- C2H5F6N2Sb (P21/c, monoclinic): r²SCAN+D3(BJ) lattice constant a 7.563 Å, lattice constant b 9.301 Å, lattice constant c 9.947 Å, density 2.810 g/cm³, mean distance to the nearest neighbour 1.433 Å, β of the conventional cell 98.44 °; vs experiment: a = 7.729, b = 9.348, c = 10.175 Å (single crystal, 143 K, single-crystal X-ray diffraction, on the paper's own axes)
- Nb4Ti (C2/m, monoclinic), -0.8% uniaxial strain along [100]: r2SCAN meta-GGA longest distance from Ti to its first shell of neighbours 3.268 Å, mean transverse strain 0.283 %
- Si3CGe2 (P-4m2): PBEsol+D3(BJ) density of states within about 0.4 eV of the Fermi level 0.104 states/eV per atom
- Pt2NbMg (P4/mmm, tetragonal): r2SCAN meta-GGA volume 16 Å³/atom
- Sc7Ge2Te2 (Imm2, orthorhombic), +1.5% uniaxial strain along [001], other dimensions held: r2SCAN meta-GGA density of states within about 0.4 eV of the Fermi level 0.881 states/eV per atom, energy relative to the unstrained cell 1.460 meV/atom, uniaxial stress, positive in tension 1.627 GPa
- Sn3ZrS7Te (P3m1, trigonal), -0.8% uniaxial strain along [1-100]: rev-vdW-DF2 volume 24 Å³/atom
- Y2Sc2BiS3 (Cmmm): DFT (PBEsol) bulk modulus 89 GPa
- GaMn6Ge (P4/mmm, tetragonal), +1% biaxial strain in the (100) plane: PET-OMat-S (machine-learned potential) volume 12 Å³/atom
- Al3PBi2 (P4/mmm): DFT-LDA density of states within about 0.2 eV of the Fermi level 0.461 states/eV per atom
- RhLiCs2F6 (Fm-3m, cubic): DFT (PBEsol) mean electron mass 2.48 m_e
- C7H5As (Pc, monoclinic): rVV10 volume 12 Å³/atom
- TaLaMg2O6 (R3, rhombohedral): HSE06 hybrid DFT calculated smallest direct gap 6.028 eV, hole mass (harmonic mean over directions) 1.523 m_e